DFT results

Crystal, Symmetry, Case, Theory, Remark, Result, measured
La3BiAs2, Immm, -, DFT-PBEsol, -, density of states within about 0.2 eV of the Fermi level 0.162 states/eV per atom; shear modulus (Hill average) 35.81 GPa; Young's modulus (Hill average) 90.44 GPa; Poisson's ratio (Hill average) 0.263; longitudinal speed of sound in a polycrystal 3.988 km/s; transverse speed of sound in a polycrystal 2.262 km/s, -
Ti2Al3, Fdd2, -, DFT-PBEsol, without LO-TO splitting, top optical phonon 416 cm-1, -
La4PAsSb2, P2/m, -, hybrid DFT (HSE06), -, calculated band gap 0.00 eV, -
K3Ta2SbO9, P-3m1, -, DFT (r2SCAN), -, volume 12.6 Å³/atom, -
ordered InAs0.8Sb0.2, R3m, -, DFT-PBEsol, -, volume 29.4 Å³/atom, -
HfTiMoCo, P4mm, -, DFT-PBEsol, -, bulk modulus 176 GPa, -
rhombohedral BiFeO3, R3c, +2% biaxial strain in the (10-10) plane, hybrid DFT (HSE06), -, net moment 0.00 μB/atom, "BiFeO3 (perovskite): saturation moment per atom 0.01 μB (in a saturating field, 5 K, weak ferromagnetism of canted antiferromagnet, epitaxial film, SQUID magnetometry)"
YScPt4Al2, P-6m2, -, DFT (r2SCAN), -, resistivity from phonons at 300 K (in the basal plane) 15.95 μΩ cm; resistivity from phonons at 300 K (along c) 29.48 μΩ cm; electron-phonon coupling constant λ 0.328; electrons' mean free path at 300 K 8.399 nm, -
Zn5SnSi, P4/mmm, at the lattice parameters of Pd5SnSi, DFT-PBEsol, -, density of states within about 0.2 eV of the Fermi level 0.320 states/eV per atom, -
Sr2AlO3H, I4mm, "ε_biax = +3% in the (110) plane, all other strains zero", DFT-PBEsol, -, lowest optical phonon at the zone centre (negative if imaginary) 108.1 cm⁻¹; mean electronic relative permittivity 3.851; long-wavelength refractive index (mean over directions) 1.962, -
TiSn3S4Se4, P3m1, -, r²SCAN+D3(BJ), -, lowest optical phonon at the zone centre (negative if imaginary) 51.82 cm⁻¹, -
CaCo2BP, I4mm, -, DFT (LDA), -, density of states within about 0.2 eV of the Fermi level 0.395 states/eV per atom, -
ScIn3AlN5, R3m, +3% uniaxial strain along [1-100], DD-RSH-CAM, -, calculated band gap 1.52 eV, -
RuAl5, Pmmm, -, DFT (r2SCAN), -, density 4.388 g/cm³; mean distance to the nearest neighbour 2.612 Å; lattice constant a 2.996 Å; lattice constant b 3.697 Å; lattice constant c 8.065 Å; mean distance from the Ru site to its 12 nearest neighbours 2.731 Å, -
MgZn4S4Se, Imm2, -, DFT-PBEsol, -, bulk modulus 71 GPa, -
Ba3CaSn2Bi2, Fmmm, -, PET-OMat-S (machine-learned potential), -, volume 36.6 Å³/atom, -
SrScSb, I4/mmm, -, hybrid DFT (HSE06), without LO-TO splitting, top optical phonon 227 cm-1, -
ZnGeN2, I-42d, -, DFT-PBEsol, -, bulk modulus 183 GPa, -
BeCu2Cl4, I-42m, at 4 GPa, hybrid DFT (HSE06), -, volume 18.8 Å³/atom, -
Ru10SiGe, C2/m, -, PET-OMat-S (machine-learned potential), -, bulk modulus 253 GPa, -
ScAl2, P6/mmm, -, DFT (r2SCAN), -, volume 18.3 Å³/atom, -
La2NCl, R-3m, -, DFT-PBEsol, doubtful: two programs disagree under PBEsol, "resistivity times mean free path, ρλ (along c) 154.5 10⁻¹⁶ Ω m²", -
SnGe3C2, P3m1, at 5 GPa, DFT-PBEsol, -, volume 16.1 Å³/atom, -
LiInO2, R-3m, -, BLYP, -, calculated band gap 2.55 eV, "LiInO2 (I41/amd): optical gap 4.0 eV (from a Tauc plot, at an unstated temperature, by diffuse reflectance, on a powder)"
K2LaTlI6, R3, -, DFT-PBEsol, -, volume 47.3 Å³/atom, -
In3AlAs4, Amm2, -, DFT-PBEsol, -, volume 26.7 Å³/atom, -
zinc-blende AlP, F-43m, -, hybrid DFT (HSE06), -, calculated smallest direct gap 4.157 eV, smallest direct gap 3.62 eV (experimental value from Madelung's handbook)
Ba2LuAgO4, P4/mmm, at the lattice parameters of Ba2ScAgO4, mBJ, -, calculated smallest direct gap 2.200 eV, -
Sr4ZnCdAs4, Cm, -, DFT-PBEsol, -, energy of formation -0.96 eV/atom, -
Cu7Co, Fm-3m, at the lattice parameters of Rh7Co, DFT-PBEsol, -, density of states within about 0.2 eV of the Fermi level 0.708 states/eV per atom; spin polarisation near the Fermi level -53.66 %; largest spin moment on one atom 1.483 μB, -
ZnSnO3, C2/m, -, DFT (r2SCAN), -, energy of formation -1.73 eV/atom, -
CdPb3SeTe3, R3m, -, AM05, -, mean electron mass 0.19 m_e, -